First-principles data

* FeCo2PdN (P4/mmm, No. 123): MACE-MPA-0 (machine-learned potential) compression modulus 185 GPa
* Tl2BaSn2Te4 (C2/m, No. 12), uniaxial strain ε = -3% along [010]: DFT-r2SCAN unit-cell parameter a 18.67 Å, b lattice parameter 4.351 Å, cell parameter along the c axis 9.123 Å, crystallographic density Dx 6.521 g/cm^3, average nearest-neighbor distance 3.093 Å, d_min(Ba–first shell) 3.437 Å
* NbWTiC3 (Cm): DFT-PBEsol polycrystalline longitudinal sound velocity 7.141 km/s, polycrystalline shear wave velocity 3.881 km/s, elastic Debye temperature θD 584.6 K
* Li3PTeSe3 (Cm, No. 8): DFT-PBEsol calculated electronic band gap 1.36 eV
* chalcopyrite zinc germanium nitride: DFT-PBEsol total (electronic + ionic) dielectric constant 10.6
* Co4SbAs3S4 (P1, No. 1): DFT-PBEsol compression modulus 153 GPa
* InAl3PAs3 (P3m1, No. 156): DFT-r2SCAN unit-cell parameter a 4.039 Å, cell parameter along the c axis 13.34 Å, crystallographic density Dx 3.978 g/cm^3, average nearest-neighbor distance 2.467 Å
* ordered PbSe1.5S0.5 (Pm, No. 6): SG4 electron effective mass 0.42 m_0
* Ti5TaAu2 (P-4m2, No. 115): DFT-HSE06 average DOS within approximately ±0.2 eV of the Fermi level 0.479 states/eV per atom
* YWN3 (Pm, No. 6): PET-OMat-S (machine-learned potential) Hill shear modulus 45.45 GPa, Hill Young's modulus EH 120.5 GPa, isotropic Poisson ratio (VRH) 0.325, polycrystalline longitudinal sound velocity 5.106 km/s, polycrystalline shear wave velocity 2.598 km/s, elastic Debye temperature θD 347.4 K
* CrAu3 (Pm-3m): DFT-HSE06 (remark: not the ground state) formation energy -0.10 eV per atom
* Mg3FeO4 (Pm-3m, No. 221): DFT-PBEsol (remark: not the ground state) calculated electronic band gap 0.00 eV
* Zr2Al (I4/mcm, No. 140): rSCAN average DOS within approximately ±0.2 eV of the Fermi level 1.056 states/eV per atom
* Ba2CaB2O6 (C2/m, No. 12): HSEsol calculated electronic band gap 5.78 eV
* Ti6As (P-31m, No. 162): DFT-PBEsol average DOS within approximately ±0.2 eV of the Fermi level 0.666 states/eV per atom, Hill shear modulus 47.82 GPa, Hill Young's modulus EH 123.8 GPa, stiffness matrix element C11 195.7 GPa, stiffness matrix element C12 63.63 GPa, stiffness matrix element C13 63.90 GPa
* Ca3ZnN2O (P4/mmm, No. 123): DFT (LDA) mean atomic volume 14.5 Å³ per atom
* BaY2O2 (I4/mmm, No. 139): MACE-MPA-0 (machine-learned potential) mean atomic volume 30.0 Å³ per atom
* Cu2HgSiSeTe3 (Cm), -2.4% uniaxial strain along [100]: DFT-HSE06 mean atomic volume 26.5 Å³ per atom
* Lu2CuAu (Fm-3m, No. 225): DFT-HSE06 lowest optical-branch frequency at the BZ center (negative for an imaginary mode) 60.88 cm^-1
* ordered Ta0.5Nb0.5Pd2 (C2/m, No. 12): revTPSS average DOS within approximately ±0.4 eV of the Fermi level 0.627 states/eV per atom
* SrAg3Ga2 (P6/mmm, No. 191): PET-OMAD-S (machine-learned potential) stiffness matrix element C44 28.21 GPa, isotropic Poisson ratio (VRH) 0.321, polycrystalline longitudinal sound velocity 3.680 km/s, polycrystalline shear wave velocity 1.889 km/s, elastic Debye temperature θD 231.8 K
* CsKS2 (Imm2), on the lattice of CsRbS2: DFT-HSE06 calculated min. direct gap 2.984 eV
* KBeAs (P-6m2, No. 187): MACE-MPA-0 (machine-learned potential) formation energy -0.40 eV per atom
* rock-salt RbCl (Fm-3m): DFT-PBEsol (remark: without LO-TO splitting) top zone-centre optical mode 114 cm^-1 [observed: RbCl (Fm-3m): highest zone-centre phonon 118 cm⁻¹ (film, far-infrared transmission)]
* diamond-cubic germanium (Fd-3m, No. 227): DFT (LDA) mean atomic volume 22.6 Å³ per atom [observed: volume 22.64 Å³/atom (298 K, diffraction)]
* LuCoIrGe2 (I-4m2, No. 119), +0.75% biaxial strain parallel to (001): DFT-r2SCAN calculated electronic band gap 0.00 eV
* BaAl2Se2Te2 (Cccm), +1% uniaxial strain along [100]: DFT-PBEsol calculated electronic band gap 2.01 eV
* LiVF6 (C2/m, No. 12), uniaxial ε_[001] = +2.4%, ε⊥ = 0: DFT-PBEsol total (electronic + ionic) dielectric constant 8.6
* vanadium diantimonide (I4/mcm, No. 140), -2% biaxial strain parallel to (110): PET-OMat-S (machine-learned potential) lowest optical-branch frequency at the BZ center (negative for an imaginary mode) 101.7 cm^-1
* NbMoNiAl (F-43m): DFT-PBEsol lowest optical-branch frequency at the BZ center (negative for an imaginary mode) 175.8 cm^-1
* CsMgAgSe2 (Cmme, No. 67): DFT (LDA) electron effective mass 0.34 m_0
* rhombohedral bismuth ferrite (R3c, No. 161), uniaxial strain ε = -0.5% along [0001]: DFT-r2SCAN mean atomic volume 12.4 Å³ per atom [observed: unstrained BiFeO3 (R3c): volume 12.40 Å³/atom (10 K, diffraction)]